HfAuAl (#62) by a learned potential, quasi-harmonic to first order, on a structure that the potential relaxed and DFT didn't -> direction-averaged linear CTE at room temperature (MLIP) 9.9 ppm/K, average linear CTE (300–1000 K, MLIP) 10.3 ppm/K, average Grüneisen parameter at room temperature from a machine-learning potential 2.02, thermal pressure coefficient at room temperature from a machine-learning potential 4.39 MPa/K, axial thermal expansivity along a at room temperature using a machine-learned force field 8.8 ppm/K, coefficient of thermal expansion in the b direction at room temperature calculated with a machine learning interatomic potential 11.3 ppm/K
Mg2TlGa (#225) by r²SCAN -> atomic volume 21.3 Å^3/atom
PbZrS3 (#62) by r²SCAN -> atomic volume 24.6 Å^3/atom; vs experiment: volume = 23.63 Å³/atom (diffraction)
LiBaInAs2 (P2/m) by HSE -> computed Eg 0.75 eV